DFT-PBEsol gives δ′-NbN (space group P63/mmc) a volume of 10 Å³/atom. As measured, it has a volume of 10.55 Å³/atom (diffraction).
SevenNet-0 (machine-learned potential) predicts that ThPb3 (space group Pm-3m) has a volume of 30 Å³/atom. As measured, it has a volume of 28.68 Å³/atom (diffraction).
PET-OMAD-S (machine-learned potential) gives cubic Li4Br3Cl (space group Pm-3m, cubic) a volume of 19 Å³/atom.
PET-OMAD-S (machine-learned potential) predicts that alpha-Ti (space group P63/mmc) (+1% uniaxial strain along [1-100]) has a volume of 17 Å³/atom. As measured, unstrained Ti (P63/mmc) has a volume of 17.66 Å³/atom (diffraction).
DFT-PBEsol predicts that monoclinic Ir2Ni6GeSi3 (space group Pm, monoclinic) has a volume of 12 Å³/atom.
DFT-PBE gives monoclinic Ga3AlPBi3 (space group Cm, monoclinic) a volume of 30 Å³/atom.
DFT-PBEsol predicts that tetragonal HfZr2TiSe8 (hafnium zirconium titanium selenide) (space group I-42m, tetragonal) has a volume of 23 Å³/atom.
PBE+D3(BJ) predicts that trigonal WMoS3Se (space group P3m1, trigonal) (+1% (0001) biaxial strain) has a volume of 18 Å³/atom.
vdW-DF2 gives rhombohedral Co-Cu compound CoCu3 (space group R-3m, rhombohedral) (-1.5% (11-20) biaxial strain) a volume of 12 Å³/atom.
LAK predicts that cubic Mg3Ag2Te4 (magnesium silver telluride) (space group P-43m, cubic) has a volume of 33 Å³/atom.
DFT-PBE predicts that GeSi2 (space group C2/m) has a volume of 22 Å³/atom.
MACE-MPA-0 (machine-learned potential) gives orthorhombic Li2MnCl4 (lithium manganese chloride) (space group Fmmm, orthorhombic) (+3% (001) biaxial strain) a volume of 21 Å³/atom.
DFT-PBEsol gives orthorhombic Sr3Zr2TiO9 (strontium zirconium titanium oxide) (space group Cmmm, orthorhombic) a volume of 13 Å³/atom.
DFT-PBEsol gives trigonal HfTa5C6 (hafnium tantalum carbide) (space group P-3m1, trigonal) (-1.2% uniaxial strain parallel to [0001]) a volume of 11 Å³/atom.
MACE-MPA-0+D3(BJ) (machine-learned potential) gives tetragonal YAgTi2O6 (yttrium silver titanium oxide) (space group I-42m, tetragonal) a volume of 11 Å³/atom.
DFT-PBEsol predicts that rhombohedral Zr5C2N3 (space group R-3m, rhombohedral) has a volume of 12 Å³/atom.